DFT results

1. Ni$_6$PdCo$_5$ (010) surface in Cmmm, 10.4 Å thick film: DFT-PBEsol magnetization M 1.13 μB/atom
2. GdP in Fm-3m: DFT-r2SCAN magnetization M 3.50 μB/atom
3. CrRh$_3$As$_4$ in Pm: DFT-PBEsol magnetization M 0.16 μB/atom
4. AlFe (001) surface in Imma, 12.2 Å thick film: DFT-PBEsol magnetization M 0.90 μB/atom
5. alpha-VSr$_2$O$_4$ (001) surface in I4/mmm, 6.3 Å thick film: rev-vdW-DF2 (remark: doubtful: differences from other cells or methods may come from unequal k-meshes, smearings or other settings) magnetization M 0.10 μB/atom
6. ScMn2Ga4 in I4/mmm: DFT-r2SCAN magnetization M 0.82 μB/atom
7. Rb2ReBr6 in Fm-3m, (111) surface, 12.1 Å film: optPBE-vdW (remark: not the ground state) magnetization M 0.33 μB/atom
8. MnTaGe (10-10) surface in P-62m, 16.7 Å thick film: DFT-PBEsol magnetization M 0.37 μB/atom
9. Ru$_4$CrV$_3$ in Im-3m: DFT-r2SCAN magnetization M 0.56 μB/atom
10. Cr$_2$YbSi$_2$ (100) surface in I4/mmm, 3.7 Å thick film: DFT-r2SCAN (remark: 4f moments left out) magnetization M 1.61 μB/atom
11. VPt3S3Se5 in Cm: rVV10 magnetization M 0.09 μB/atom
12. In$_4$Au$_5$Co (010) surface in Cm, 8.8 Å thick film: DFT-PBEsol magnetization M 0.09 μB/atom
13. NiPdCoFe in P4mm: vdW-DF-C09 magnetization M 1.37 μB/atom [experimental value: Fe0.25Co0.25Ni0.25Pd0.25 (alloy, Fm-3m): saturation moment per atom = 1.478 μB (magnetization isotherm at 50 K)]
14. orthorhombic Al₂NiTb(001) surface in Cmcm, slab thickness = 6.8 Å: PBEsol+U+SOC magnetization M 1.63 μB/atom
15. AmOCl (101) surface in P4/nmm, 6.8 Å thick film: DFT-HSE06 magnetization M 2.00 μB/atom
16. Pd$_5$Co$_4$Fe in Pmmm: DFT-PBEsol magnetization M 1.22 μB/atom